{"compound": "InAlGa₂P₂Bi₂", "space_group": "Amm2, #38", "method": "GAM", "atomic volume [A^3/atom]": 29.1}
{"compound": "CdMg₃ZnS₂Te₃", "space_group": "Cm, #8", "method": "r²SCAN", "atomic volume [A^3/atom]": 28.4}
{"compound": "Ga₄B₂As₃Sb₃", "space_group": "P3m1, #156", "system": "+0.5% biaxial strain in the (0001) plane", "method": "rSCAN", "atomic volume [A^3/atom]": 22.9}
{"compound": "HfSn₂", "space_group": "I4/mcm, #140", "method": "PET-MAD-S 1.6 (machine-learned potential)", "atomic volume [A^3/atom]": 26.1}
{"compound": "MgLaPd₂Ge", "space_group": "I4̄m2, #119", "method": "MS2", "atomic volume [A^3/atom]": 20.1}
{"compound": "Zr₄CO", "space_group": "P2/m, #10", "method": "HSE", "atomic volume [A^3/atom]": 16.5}
{"compound": "SnGeHfO6", "space_group": "P312", "method": "HSE", "atomic volume [A^3/atom]": 11.1}
{"compound": "HfTi₂Ga", "space_group": "Pmmm, #47", "method": "HSE", "atomic volume [A^3/atom]": 17.7}
{"compound": "Co₂Ag₃", "space_group": "R3̄m, #166", "method": "PET-OMat-S (machine-learned potential)", "atomic volume [A^3/atom]": 15.2}
{"compound": "In₃P₂As", "space_group": "C2/m, #12", "method": "GGA-PBEsol", "atomic volume [A^3/atom]": 26.5}
{"compound": "Ti₃NbAl₄", "space_group": "C2/m, #12", "method": "GGA-PBEsol", "atomic volume [A^3/atom]": 15.9}
{"compound": "V5Ni", "space_group": "Cmmm", "method": "SevenNet-l3i5 (machine-learned potential)", "atomic volume [A^3/atom]": 13.1}
{"compound": "Cd4Mg3Se2Te5", "space_group": "R3m", "method": "revPBE0", "atomic volume [A^3/atom]": 33.3}
{"compound": "SrAuIn2Ge", "space_group": "I4mm", "method": "HSE", "atomic volume [A^3/atom]": 24.8}
{"compound": "Sc3Pb", "space_group": "P63/mmc", "method": "GGA-PBEsol", "atomic volume [A^3/atom]": 22.7}
{"compound": "Ba₂GaSi₃", "space_group": "Pmm2, #25", "method": "HISS+SOC", "atomic volume [A^3/atom]": 25.4}
{"compound": "Eu₂Ag₆AlGa₃", "space_group": "P6̄m2, #187", "method": "r²SCAN", "atomic volume [A^3/atom]": 20.3}
{"compound": "NbGa", "space_group": "Cmcm, #63", "system": "-0.5% biaxial strain in the (010) plane", "method": "TM", "atomic volume [A^3/atom]": 16.2}
{"compound": "TaNbRu₄Pt₂", "space_group": "I4/mmm, #139", "method": "mBEEF", "atomic volume [A^3/atom]": 14.4}
{"compound": "AlSb", "space_group": "F-43m", "system": "+1.5% biaxial strain in the (110) plane", "method": "GGA-PBEsol", "atomic volume [A^3/atom]": 29.9, "measured": "unstrained AlSb (F-43m): volume 28.86 Å³/atom (diffraction)"}
{"compound": "NbTiB₄", "space_group": "P6/mmm, #191", "method": "r2SCAN+rVV10", "atomic volume [A^3/atom]": 8.8}
{"compound": "AgCu₇", "space_group": "P4/mmm, #123", "method": "GGA-PBEsol", "atomic volume [A^3/atom]": 12.0}
{"compound": "Co2PdPt5", "space_group": "I4/mmm", "method": "HISS", "atomic volume [A^3/atom]": 14.6}
{"compound": "HfTiMoNi", "space_group": "F4̄3m, #216", "method": "AM05", "atomic volume [A^3/atom]": 15.2}